DFT results

- orthorhombic Mn2(SO3)(OH)2 (space group No. 62): r²SCAN+U average volume per atom 10.9 A^3/atom [measured: volume 10.96 Å³/atom (293 K, diffraction)]